MgZn5O6 in C222, +3% uniaxial strain along [001], other dimensions held | rigid-ion Morse (force field) | energy difference ΔE with respect to the unstrained lattice 5.425 meV/atom | axial stress under uniaxial loading (tensile positive) 4.830 GPa
O4 Ti1 W1 in Cmmm, -1% isotropic strain within the (010) plane | PBE | first-shell W bond distance (max.) 2.034 Å | lattice strain Δd/d_0 of the (010) planes 0.433 %
Ni5 Th1 in P6/mmm, +1.5% isotropic strain within the (0001) plane | MACE-MPA-0 (machine-learned potential) | volume per atom 14.4 Å3/atom; vs expt.: unstrained Ni5 Th1 (P6/mmm): volume = 13.96 Å³/atom (diffraction)
Al2 N1 P1 in P3m1 | MACE-MPA-0 (machine-learned potential) | arithmetic mean of the Voigt and Reuss shear moduli 54.37 GPa | E_VRH 141.4 GPa | C11 175.1 GPa | C12 84.06 GPa | C13 74.47 GPa | C33 255.9 GPa